Computed values

Compound & Space group & Case & Theory & Remark & Result & measured \\
\hline
ScAgP2S6 & P-31c & - & PET-MAD-S 1.6+D3(BJ) (machine-learned potential) & - & formation energy -0.88 eV/atom & - \\
Co-Ag-Cu-In compound CoAgCuIn & P3m1 & - & PBEsol & - & density of states within about 0.4 eV of the Fermi level 0.714 states/eV per atom; spin polarisation near the Fermi level -40.68 %; largest spin moment on one atom 1.471 μB & - \\
ordered Cd0.5Hg0.5Se & P-4m2 & - & HSE06 & - & computed widest gap near the Fermi level 0.681 eV; computed gap between filled and empty levels 0.681 eV & - \\
WMoGe2Si2 & P4mm & - & PBE & - & density of states within about 0.2 eV of the Fermi level 0.159 states/eV per atom & - \\
(100) Si2CGe surface & Pmn2_1 & 10.0-Å-thick slab & r²SCAN & doubtful: it includes the strain energy of another functional's geometry & surface energy 0.59 J/m2 & - \\
(001) NaCl-type LiBr surface & - & 8.1-Å-thick slab & HSE06@PBE & - & electron affinity 1.36 eV & - \\
scandium tantalum oxide (ScTaO4) & I-4m2 & (100) face, 3.9-Å-thick slab & HSE06 & - & ionization potential 8.40 eV & - \\
MoSeTe & P-6m2 & neutral Se-on-Mo antisite (next to 6 Te), 24-atom cell & HSEsol & doubtful & net spin moment of the cell 0.500 μB; largest spin moment on one atom 0.092 μB & - \\
Ra & Im-3m & (110) surface, 17.9 Å film & LDA & doubtful: it includes the strain energy of another functional's geometry & surface energy 0.30 J/m2 & - \\
titanium germanide (TiGe2) & - & (001)-oriented film, thickness of about 11 Å, with substitution of the outermost Ti by Nb & LDA & - & work function 4.30 eV & - \\
(11-20) ordered Ga0.6Al0.4Sb surface & R3m & 4.4-Å-thick slab & r²SCAN & doubtful: it includes the strain energy of another functional's geometry & surface energy 0.48 J/m2 & - \\
GaCl2 & Pnna & (001) surface, 4.7 Å film & PBEsol & - & mean distance to the nearest neighbour 2.292 Å; distance between the film's outermost nuclei 3.508 Å; shortest distance between two atoms 2.187 Å & - \\
cobalt sulfide (Co9S8) & Fm-3m & - & r²SCAN & - & lattice constant a 9.718 Å & a = 9.926 Å (cubic, Co-poor limit) \\
hafnium zirconium titanium oxide (HfZrTi2O8) & Pmm2 & neutral O_i center, 48-atom supercell & HSE06+D3(BJ) & doubtful: the cells may differ in a second way, such as a distortion that only some of them made, so their differences needn't come from the stated change & computed widest gap near the Fermi level 3.951 eV; computed gap between filled and empty levels 3.951 eV & - \\
ordered Ge2.5Si0.5N4 & F-43m & C_N center (next to 4 Ge), 3.12% C-doped & PBEsol & - & net spin moment of the cell 1 μB; largest spin moment on one atom 0.133 μB & - \\
rock-salt TaC & - & - & PBEsol & - & density of states within about 0.2 eV of the Fermi level 0.321 states/eV per atom; mean Fermi velocity 9.428 10⁵ m/s & - \\
Mo4S3Te5 & Pm & sheet, 1 layer & r2SCAN+rVV10 & doubtful & work function 5.10 eV & - \\
lacunar spinel GaNb4Se8 & - & - & LDA & - & density of states within about 0.4 eV of the Fermi level 0.493 states/eV per atom & - \\
Nb-Mo compound NbMo2 & Fmmm & (100) face, 6.4-Å-thick slab & r²SCAN & doubtful: it includes the strain energy of another functional's geometry & surface energy 3.38 J/m2 & - \\
CdSe & - & (110) film, about 13 Å thick, with S for the outermost Se & PBE+D4 & - & electron affinity 4.67 eV & - \\
rock-salt TiN & Fm-3m & (001) surface, 6.3 Å film & LDA & doubtful: it includes the strain energy of another functional's geometry & surface energy 1.79 J/m2 & - \\
Al4PSbAs2 & Pm & - & PET-OMAD-S (machine-learned potential) & - & bulk modulus 65 GPa & - \\
chalcopyrite ZnGeP2 & I-42d & - & r²SCAN & - & computed band gap 1.35 eV & band gap = 2.05 eV (experimental pseudodirect gap quoted from Landolt-Börnstein) \\
γ-P3N5 & - & Ge_P center (4-fold site), substitution level 1/12 & PET-OMat-S (machine-learned potential) & - & substitution energy 2.86 eV & - \\
In2AlSb2As & P3m1 & neutral In-on-Al antisite, 24-atom cell, from the pure elements & PET-OMAD-S (machine-learned potential) & - & formation energy 0.21 eV & - \\
strontium cadmium antimonide (SrCd2Sb2) & - & (11-20)-oriented film, thickness of about 9 Å, with substitution of the outermost Sb by P & PBE+D3(BJ) & - & ionization potential 3.61 eV & - \\
β-MgCl2 & - & - & PBE+D3(BJ) & - & lattice constant a 3.623 Å; lattice constant c 5.857 Å & a = 3.641, c = 5.927 Å (diffraction) \\
lithium niobium oxide (LiNbO2) & P6_3/mmc & neutral Li_i center, biaxially strained by +1% in the (0001) plane, cell of 32 atoms & PBE & - & computed widest gap near the Fermi level 1.594 eV; computed gap between filled and empty levels 0.000 eV & - \\
TiSiC2 & P1 & neutral V_Si center (site 2 of 4), relative to the pure elements, supercell of 48 atoms & PBE & - & formation energy 5.52 eV & - \\
Sr4Sn2BiSbP4 & I4mm & - & revPBE & - & density of states within about 0.4 eV of the Fermi level 0.285 states/eV per atom & - \\
LuSH & P4/nmm & - & r2SCANh & - & computed widest gap near the Fermi level 1.271 eV; computed gap between filled and empty levels 1.271 eV & - \\
ordered Ga1.5Al0.5O3 & R3 & Si_Al center, substitution level 1/4 & PBE & - & lattice constant a 5.020 Å; lattice constant c 13.54 Å; mean distance from the doped site to its 6 nearest neighbours 1.843 Å; change in volume per atom 1.030 % & - \\